Computed values

Q: What does DD-RSH-CAM give for CdBaOPo [P6$_3$mc, no. 186] (remark: doubtful: the k-mesh, or the interpolation on it, may be too coarse)?
A: The calculated smallest direct gap is 1.595 eV.

When unstrained In2O3 (Ia-3) is measured, the band gap is 2.6 eV.
Task: estimate the evGW0@PBEsol result for Rh2O3(II)-type In$_2$O$_3$ (+1.5% [010] uniaxial strain).
Answer: calculated smallest direct gap 1.827 eV

Task: estimate the r2SCAN+rVV10 result for Sn$_2$STe [Pmn2$_1$, no. 31].
Answer: calculated smallest direct gap 1.019 eV

Task: estimate the DFT-PBEsol result for Zn$_3$Mg$_2$S$_3$Te$_2$ [R3m, no. 160].
Answer: calculated smallest direct gap 0.227 eV

Q: What does r2SCAN0 give for HgMgS$_2$ [C2/m, no. 12] (cell parameters taken from MgHgSe$_2$)?
A: The calculated smallest direct gap is 3.728 eV.

Q: What does r2SCANh give for Sr6Ca2N4Se [R3m] (-0.8% biaxial strain in the (0001) plane)?
A: The calculated smallest direct gap is 0.876 eV.

Task: estimate the HISS+SOC result for Zn$_4$MgSe$_2$Te$_3$ [I$\bar{4}$m2, no. 119] (+2.4% [001] uniaxial strain).
Answer: calculated smallest direct gap 2.055 eV

Q: What does hybrid DFT (HSE06) give for Ga$_2$Al$_3$Sb$_2$As$_3$ [Cm, no. 8]?
A: The calculated smallest direct gap is 1.717 eV.

When unstrained PbO (P4/nmm) is measured, the smallest direct gap is 2.84 eV (300 K, optical absorption).
Task: estimate the rev-vdW-DF2 result for alpha-PbO (-1.5% [001] uniaxial strain).
Answer: calculated smallest direct gap 2.153 eV

Task: estimate the HISS+SOC result for Li$_2$GeSiS$_4$ [Fmm2, no. 42].
Answer: calculated smallest direct gap 2.755 eV

Task: estimate the DFT (LDA) result for Zn$_4$MgS$_5$ [I$\bar{4}$, no. 82] (cell parameters taken from MgZn$_4$Se$_5$).
Answer: calculated smallest direct gap 1.499 eV

Experimentally, unstrained ZnGaInO4 (R-3m) has a band gap of 3.27 eV (powder, optical gap).
Task: estimate the AM05 result for ZnGaInO$_4$ [R3m, no. 160] (-1.5% [11$\bar{2}$0] uniaxial strain).
Answer: calculated smallest direct gap 1.202 eV

Experiment gives unstrained MgSe (zincblende, F-43m) a band gap of 4.0 eV.
Q: What does DD-r2SCANH give for zinc blende MgSe [F$\bar{4}$3m, no. 216] (-1.6% (001) biaxial strain)?
A: The calculated smallest direct gap is 4.482 eV.

Task: estimate the r2SCAN+D3(BJ)-ATM result for MgSr$_5$O$_6$ [C2/m, no. 12] (+2% (100) biaxial strain).
Answer: calculated smallest direct gap 4.001 eV

Q: What does WC give for Al$_2$BAs$_3$ [P3m1, no. 156] (at 1.5 gigapascals)?
A: The calculated smallest direct gap is 0.407 eV.

Q: What does hybrid DFT (HSE06) give for AlInO$_3$ [P2$_1$/m, no. 11]?
A: The calculated smallest direct gap is 4.202 eV.

When BeO (P63mc) is measured, the band gap is 10.6 eV.
Q: What does TASK give for rock salt BeO?
A: The calculated smallest direct gap is 10.96 eV.

Task: estimate the r2SCAN+rVV10+SOC result for PbSnMg$_2$S$_2$Se$_2$ [Cm, no. 8].
Answer: calculated smallest direct gap 1.438 eV

In the lab, AlN (P63mc) shows a band gap of 6.2 eV (adamantine, 300 K).
Task: estimate the PBE0 result for AlN.
Answer: calculated smallest direct gap 6.340 eV

In the lab, ZnS (sphalerite, F-43m) shows a band gap of 3.6 eV (at Γ).
Q: What does hybrid DFT (HSE06) give for 15R-ZnS?
A: The calculated smallest direct gap is 3.448 eV.

Q: What does DFT (LDA) give for SnHfSiGeO7 [P1] (-3.6% uniaxial strain along [001], other dimensions held)?
A: The calculated smallest direct gap is 3.030 eV.

Q: What does Hartree-Fock give for Pt$_2$NaSe$_3$ [R$\bar{3}$m, no. 166] (remark: doubtful: it relaxed to a cell whose proportions differ from the given one's by over 8%)?
A: The calculated smallest direct gap is 7.403 eV.

Q: What does hybrid DFT (HSE06) give for LiAuP2 [C2/m]?
A: The calculated smallest direct gap is 2.097 eV.

Task: estimate the DD-RSH-CAM result for Sc3In3GaN7 [R3m] (remark: doubtful: the step to a band edge, which was taken from another method's bands, may not hold here).
Answer: calculated smallest direct gap 2.244 eV

As measured, Y2O3 (Ia-3) has a band gap of 5.5 eV.
Q: What does LDA (VWN) give for monoclinic Y2O3 [C2/m]?
A: The calculated smallest direct gap is 4.122 eV.

As measured, Al2BaS4 (cubic, Pa-3) has a band gap of 4.1 eV.
Q: What does hybrid DFT (HSE06) give for Al$_2$BaS$_4$ [Ama2, no. 40]?
A: The calculated smallest direct gap is 4.541 eV.

Task: estimate the hybrid DFT (HSE06) result for Ga3In2As4Sb [Imm2].
Answer: calculated smallest direct gap 0.328 eV

Q: What does hybrid DFT (HSE06) give for TlSbF$_6$ [C2/m, no. 12] (+0.5% (001) biaxial strain)?
A: The calculated smallest direct gap is 5.541 eV.

Q: What does revM06 give for AlGaB$_2$P$_4$ [Amm2, no. 38] (-3% (001) biaxial strain)?
A: The calculated smallest direct gap is 2.760 eV, the energy relative to the unstrained cell is 21.84 meV/atom and the mean in-plane stress, positive in tension is -7.798 GPa.

Q: What does GW (G0W0@r2SCAN) give for As4Se3Te3 [Cm]?
A: The calculated smallest direct gap is 0.713 eV.

Task: estimate the hybrid DFT (HSE06) result for Zn$_2$Mg$_3$O$_5$ [R$\bar{3}$m, no. 166].
Answer: calculated smallest direct gap 4.714 eV

Q: What does hybrid DFT (HSE06) give for TaAsO$_5$ [P4/nmm, no. 129] (uniaxial [110] strain of -3.6%, laterally clamped)?
A: The calculated smallest direct gap is 6.223 eV, the energy relative to the unstrained cell is 12.84 meV/atom and the uniaxial stress, positive in tension is -9.027 GPa.